DFT results

## trigonal CdAs<sub>2</sub>O<sub>6</sub> in P-31m
PET-OMat-S (machine-learned potential) results
cell volume per atom: 11.6 Å³ per atom
measured: volume 10.91 Å³/atom (293 K, diffraction)